Calculated properties

hybrid DFT (HSE06) gives AgFO₂Ti [Ima2, No. 46] a theoretical band gap of 3.1 eV.
DFT (r2SCAN) gives PdSn₂ [Fm3̄m, No. 225] a theoretical band gap of 0.0 eV. Measurements on PdSn2 (I41/acd) find a band gap of 0 eV (a metal, no gap).
hybrid DFT (HSE06) gives AgBrPbSe [P3m1, No. 156] a theoretical band gap of 1.6 eV.
DFT-PBEsol predicts that SrPd2As2 [I4/mmm] has a theoretical band gap of 0.0 eV. As measured, SrPd2As2 (I4/mmm) has a band gap of 0 eV (ThCr2Si2 type, collapsed tetragonal, a metal, no gap).
r2SCAN+rVV10 predicts that LiPb3InSe5 [Cm] has a theoretical band gap of 0.5 eV.
hybrid DFT (HSE06) predicts that As₂OSr₄ [I4/mmm, No. 139] has a theoretical band gap of 1.8 eV.
hybrid DFT (HSE06) gives B₂SSe₃W [P3m1, No. 156] a theoretical band gap of 2.1 eV.
hybrid DFT (HSE06) predicts that Na₂PdS₂ [Cmc2₁, No. 36] has a theoretical band gap of 2.0 eV.